When Pt5Se4 (P21/c) is measured, a = 6.584, b = 4.602, c = 11.1 Å (single crystal, X-ray diffraction, on the paper's own axes).
Q: What does DFT-PBE give for luberoite (Pt5Se4)?
A: The a-axis lattice constant is 6.672 Å, the lattice constant b is 4.686 Å, the cell length c is 11.275 Å and the crystallographic angle β is 101.55 degrees.

Task: estimate the r2SCAN+D3 result for CaCuP2O7 (P21/c).
Answer: a-axis lattice constant 5.205 Å, lattice constant b 8.001 Å, cell length c 13.184 Å and crystallographic angle β 112.02 degrees

In the lab, ZrO2 (Fm-3m) shows a = 5.08 Å (fluorite).
Q: What does revPBE+D3 give for cubic ZrO2 (No. 225)?
A: The a-axis lattice constant is 5.085 Å.

Experiment gives AgAsSe2 (R-3m) a = 3.915, c = 20.376 Å (diffraction).
Task: estimate the r2SCANh result for AgAsSe2 (No. 166).
Answer: a-axis lattice constant 3.888 Å and cell length c 19.639 Å

When Rh2FeSn (I4/mmm) is measured, a = 4.15, c = 6.912 Å (tetragonally distorted Heusler, 293 K).
Q: What does vdW-DF2 give for tetragonal Heusler Rh2FeSn?
A: The a-axis lattice constant is 4.272 Å and the cell length c is 7.266 Å.

Experiment gives AgGaTe2 (I-42d) a = 6.301, c = 11.96 Å (chalcopyrite, 298 K).
Task: estimate the DFT-r2SCAN result for AgGaTe2 (No. 122).
Answer: a-axis lattice constant 6.365 Å and cell length c 12.123 Å

Measurements on Fe3Al (Fm-3m) find a = 5.792 Å (BiF3 type (D03)).
Q: What does vdW-DF3-opt2 give for Fe3Al (No. 225)?
A: The a-axis lattice constant is 5.693 Å.

Experiment gives Cu2CoSnS4 (I-42m) a = 5.402 Å (tetragonal).
Q: What does AM05 give for Cu2CoSnS4 (I-42m)?
A: The a-axis lattice constant is 5.324 Å and the cell length c is 10.553 Å.

Task: estimate the DFT-PBEsol result for Na2Zn3(SeO3)4 (No. 15).
Answer: a-axis lattice constant 12.265 Å, lattice constant b 6.651 Å, cell length c 14.702 Å and crystallographic angle β 90.15 degrees

Measurements on RbCuZrSe3 (Cmcm) find a = 3.895 Å (single crystal, 293 K, single-crystal X-ray diffraction, on the paper's own axes).
Task: estimate the LAK result for RbCuZrSe3 (No. 63).
Answer: a-axis lattice constant 3.974 Å, lattice constant b 15.344 Å and cell length c 10.349 Å

Q: What does revPBE+D3 give for Pb2O3 (P21/c)?
A: The a-axis lattice constant is 7.626 Å, the lattice constant b is 5.708 Å, the cell length c is 7.875 Å and the crystallographic angle β is 112.95 degrees.

Measurements on BaGe2 (I41/amd) find a = 4.769, c = 14.737 Å.
Task: estimate the SCAN result for ThSi2-type BaGe2.
Answer: a-axis lattice constant 4.775 Å and cell length c 14.784 Å